Computed values

| Crystal | Symmetry | Functional | Volume per atom [Å³/atom] | experiment |
|---|---|---|---|---|
| Sc₂Ge₂S₅ | P3̄m1 | rVV10 | 21.4 | - |
| CaSrTi₂O₆ | Fm3̄m | DFT-PBEsol | 11.6 | - |
| Ba₂GaSbO₆ | P4/mmm | DFT-r2SCAN | 13.3 | - |
| BeCl2 | P-3m1 | PBEsol+D3(BJ) | 16.2 | BeCl2 (Ibam): volume = 22.58 Å³/atom (diffraction) |